Simulation summary

formula  space group  method  remark  top optical phonon [cm⁻¹]  experiment
corundum-type Mg₄Ta₂O₉  -  MS2  without LO-TO splitting  820  highest zone-centre phonon = 823 cm⁻¹ (powder, 84 K, Raman scattering)
zinc-blende AlP  F4̄3m, #216  revTPSS  without LO-TO splitting  431  zone-centre TO phonon = 439.4 cm⁻¹ (zincblende, single crystal)